Within DFT (r2SCAN), Al2 Ca1 O7 Sb2 [R32] is found to have a field gradient Vzz (Ca) of -1.60 ×10²¹ V/m², a field gradient's asymmetry (Ca) of 0.00, a quadrupole coupling size (Ca) of 1.58 MHz, a highest NQR line (Ca) of 0.338 MHz, a field gradient Vzz (Al) of -0.25 ×10²¹ V/m² and a field gradient's asymmetry (Al) of 0.00. Ir1 S2 Se3 Y6 [C2/m] was studied in DFT (r2SCAN), where its states at the Fermi level equals 0.40 per eV per atom. Ag2 Ba2 Co1 O2 Se2 [I4/mmm] was studied in GW (G₀W₀@r2SCAN), where its calculated least direct gap equals 1.78 eV, its calculated band gap with spin-orbit coupling equals 1.77 eV, its quasiparticle weight at valence top equals 0.65 and its quasiparticle weight at conduction bottom equals 0.77. Experimentally, it has a band gap of 1.49 eV (optical). Within DFT (r2SCAN), the Hf-Ti-W compound HfTiW [Imma] is found to have a states at Fermi level with spin-orbit coupling of 1.47 per eV per atom and a cohesive energy with spin-orbit coupling of 6.07 eV/atom. Cs₂AuF₆ (cesium gold fluoride) [C2/m] was studied in r2SCAN shifted to the HSE06 gap, where its refractive index at 589 nm (at 19° from c) equals 1.67, its refractive index at 589 nm (along b) equals 1.69 and its refractive index at 589 nm (at 19° from a) equals 1.79. Within DFT (r2SCAN), Ba₂CaOs₃O₁₂ (barium calcium osmium oxide) [C2] is found to have a magnetic moment of 0.00 μB/atom. K₃YAc₂S₆ (potassium yttrium actinium sulfide) [C2/m] was studied in r2SCAN+rVV10 shifted to the HSE06 gap, where its onset of direct absorption at 1 per μm equals 3.83 eV, its calculated onset above band gap equals 0.21 eV, its onset of direct absorption at 10 per μm equals 4.02 eV, its direct absorption at 589 nm equals 0.00 per μm and its efficiency of an ideal solar cell 0.5 μm thick by direct absorption equals 0.2 %. LaMn4Ge6 [Cm] was studied in DFT (r2SCAN), where its resistivity times mean free path along worst axis equals 68.9 ×10⁻¹⁶ Ω m² and its spin polarisation of current equals -62 %. Within DFT (r2SCAN), K1 Na1 O3 Te1 [P-3] is found to have a distance to the next valence band of 0.55 eV. Within r2SCAN+rVV10, C₇H₅N₃O₂ [P-1] is found to have a nearest neighbours (H–O) of 1.02 Å, a nearest neighbours (C–H) of 1.08 Å, a nearest neighbours (N–N) of 1.13 Å, a nearest neighbours (C–O) of 1.24 Å and a nearest neighbours (C–C) of 1.39 Å. Within DFT (r2SCAN), the Y-Rh-Bi compound YRh₂Bi₂ [Pmmn] is found to have a reflectance (450 nm) of 47 %, a reflectance (550 nm) of 51 %, a reflectance (633 nm) of 54 % and a reflectance (650 nm) of 55 %. the Mg-Ag-Zn compound Mg₃AgZn [Pmmn] was studied in DFT (r2SCAN), where its states at the Fermi level per eV per atom of its element (Ag 4d) equals 0.027 and its states at the Fermi level per eV per atom of its element (Zn 3d) equals 0.005. Within DFT (r2SCAN), Ce4O4Se3 [Amm2] is found to have a states at the Fermi level per eV per atom of its element (Ce 5d) of 0.016, a states at the Fermi level per eV per atom of its element (Ce 4f) of 0.94, a states at the Fermi level per eV per atom of its element (O 2p) of 0.010 and a states at the Fermi level per eV per atom of its element (Se 4p) of 0.056. Zr6RhZn5 [Immm] was studied in DFT (r2SCAN), where its bulk modulus equals 122 GPa. Within r2SCAN+U+rVV10, Cr₃O₈ (chromium oxide) [C2/m] is found to have a bulk over shear modulus of 1.51, a longitudinal sound speed of 4.50 km/s, a transverse sound speed of 2.67 km/s, a mean sound speed of 2.96 km/s, a Debye temperature of 380 K and a minimum lattice thermal conductivity of 1.0 W/(m K). Within DFT (r2SCAN), the Sc-Pd-Au compound Sc₃Pd₂Au₂ [C2/m] is found to have a mean Bader basin volume (Sc) of 10.9 Å³, a mean Bader basin volume (Pd) of 21.7 Å³ and a mean Bader basin volume (Au) of 25.2 Å³.